First-principles data

formula; symmetry; case; method; remark; result; experimental value
Hf2 O8 Ta1 Ti1; P2, No. 3; -; GGA-PBE; doubtful: it includes the strain energy of another functional's geometry; enthalpy of formation -3.15 eV/atom; -
O2 Sn1; C2/c, No. 15; -; rigid-ion Morse (force field); -; volume per atom 16.8 Å^3/atom; O2 Sn1 (P42/mnm): volume = 11.91 Å³/atom (diffraction)
Ca3 O4 Pb1; C2/m, No. 12; -; GGA-PBE; doubtful; hole effective mass m_h* harmonically averaged over directions 4.678 m0; -
C6 Ge1 Si5; P31m, No. 157; +1% biaxial strain in the (10-10) plane; LAK; -; hole effective mass m_h* harmonically averaged over directions 0.602 m0; -